Computed values

PBE run on rock-salt CaS (remark: without LO-TO splitting) finished: highest zone-center phonon frequency = 215 cm-1; vs experiment: highest zone-centre phonon 229 cm⁻¹ (single crystal, infrared reflection)
PET-OMAD-S (machine-learned potential) run on rock-salt RbCl (Fm-3m), at 0.5 GPa (remark: without LO-TO splitting) finished: highest zone-center phonon frequency = 120 cm-1; vs experiment: RbCl (Fm-3m): highest zone-centre phonon 118 cm⁻¹ (film, far-infrared transmission)
PET-OMat-S (machine-learned potential) run on half-Heusler LuPdSb (F-43m) (remark: without LO-TO splitting) finished: highest zone-center phonon frequency = 149 cm-1
PBEsol run on hexagonal close-packed Sr (remark: without LO-TO splitting) finished: highest zone-center phonon frequency = 95 cm-1
PET-OMAD-S (machine-learned potential) run on Ga3As2Sb (I-4m2) (remark: without LO-TO splitting) finished: highest zone-center phonon frequency = 245 cm-1
PET-OMat-S (machine-learned potential) run on MoTaC2 (P-3m1) (remark: without LO-TO splitting) finished: highest zone-center phonon frequency = 641 cm-1
PBEsol run on InAl2N3 (I-4m2), biaxially strained by -1.5% in the (001) plane (remark: without LO-TO splitting) finished: highest zone-center phonon frequency = 738 cm-1
PBEsol run on beta′-CuZn, biaxially strained by -2% in the (111) plane (remark: without LO-TO splitting) finished: highest zone-center phonon frequency = 234 cm-1
PBEsol run on vacancy-ordered double perovskite Cs2PbCl6 (Fm-3m) (remark: without LO-TO splitting) finished: highest zone-center phonon frequency = 263 cm-1
LDA run on half-Heusler NbRuSb (remark: without LO-TO splitting) finished: highest zone-center phonon frequency = 238 cm-1
PBEsol run on calcite CaCO3 (R-3c) (remark: without LO-TO splitting) finished: highest zone-center phonon frequency = 1432 cm-1; vs experiment: CaCO3 (calcite, R-3c): highest zone-centre phonon 1440 cm⁻¹ (powder, film, micro-Raman)
PBEsol run on KLaS2 (R-3m) (remark: without LO-TO splitting) finished: highest zone-center phonon frequency = 238 cm-1
PET-OMat-S (machine-learned potential) run on YAs (Fm-3m), lattice fixed to that of YSb (remark: without LO-TO splitting) finished: highest zone-center phonon frequency = 99 cm-1
PBEsol run on full-Heusler ScAu2Al (remark: without LO-TO splitting) finished: highest zone-center phonon frequency = 238 cm-1
PBEsol run on ordered Ga0.5Al0.5N (P3m1), biaxially strained by +3% in the (0001) plane (remark: without LO-TO splitting) finished: highest zone-center phonon frequency = 677 cm-1
PBEsol run on ordered Ta0.75Nb0.25C (P4/mmm) (remark: without LO-TO splitting) finished: highest zone-center phonon frequency = 656 cm-1
PBE run on CsCl-type RuSi (Pm-3m), +0.75% uniaxial strain along [110] (remark: without LO-TO splitting) finished: highest zone-center phonon frequency = 234 cm-1
LDA run on Ti3AlC (Pm-3m) (remark: without LO-TO splitting) finished: highest zone-center phonon frequency = 726 cm-1
PBE run on rutile OsO2, at 7.5 GPa (remark: without LO-TO splitting) finished: highest zone-center phonon frequency = 730 cm-1; vs experiment: OsO2 (P42/mnm) at ambient pressure: highest zone-centre phonon 726 cm⁻¹ (single crystal, polarized Raman)
PBEsol run on antifluorite Li2S (Fm-3m), -1% strain applied along the [111] axis (remark: without LO-TO splitting) finished: highest zone-center phonon frequency = 393 cm-1; vs experiment: unstrained Li2S (Fm-3m): highest zone-centre phonon 373 cm⁻¹ (powder, Raman spectroscopy)
PET-OMAD-S (machine-learned potential) run on ordered chalcopyrite ZnSnP2 (remark: without LO-TO splitting) finished: highest zone-center phonon frequency = 346 cm-1
MACE-MPA-0 (machine-learned potential) run on LiSnP (P4/nmm) (remark: without LO-TO splitting) finished: highest zone-center phonon frequency = 329 cm-1
PBEsol run on Cu2O (Pn-3m) (remark: without LO-TO splitting) finished: highest zone-center phonon frequency = 654 cm-1; vs experiment: highest zone-centre phonon 605 cm⁻¹ (cuprite, single crystal, infrared reflectance with Kramers-Kronig transformation)
PET-MAD-S 1.6 (machine-learned potential) run on L12 ScPt3 (Pm-3m), +4.5% strain applied along the [001] axis (remark: without LO-TO splitting) finished: highest zone-center phonon frequency = 208 cm-1
PBEsol run on Ca3AsCl3 (Pm-3m) (remark: without LO-TO splitting) finished: highest zone-center phonon frequency = 243 cm-1
PBEsol run on In2GaAsSb2 (I-4m2) (remark: without LO-TO splitting) finished: highest zone-center phonon frequency = 211 cm-1
LDA run on KLiS (P4/nmm) (remark: without LO-TO splitting) finished: highest zone-center phonon frequency = 422 cm-1
PBEsol run on PdAsSe (P2_13) (remark: without LO-TO splitting) finished: highest zone-center phonon frequency = 228 cm-1
PBEsol run on rock-salt PbTe (Fm-3m) (remark: without LO-TO splitting) finished: highest zone-center phonon frequency = 45 cm-1; vs experiment: highest zone-centre phonon 25.81 cm⁻¹ (rocksalt, single crystal, 100 K, inelastic neutron scattering)
PBEsol run on NbAs (I41md) (remark: without LO-TO splitting) finished: highest zone-center phonon frequency = 272 cm-1; vs experiment: highest zone-centre phonon 268.2 cm⁻¹ (non-centrosymmetric body-centred tetragonal (NbAs type), single crystal, 300 K, polarized micro-Raman)
PET-OMat-S (machine-learned potential) run on InBN2 (P-4m2) (remark: without LO-TO splitting) finished: highest zone-center phonon frequency = 868 cm-1
LDA run on CsCl-type CsBr (Pm-3m) (remark: without LO-TO splitting) finished: highest zone-center phonon frequency = 82 cm-1; vs experiment: highest zone-centre phonon 76.39 cm⁻¹ (measured phonon dispersion)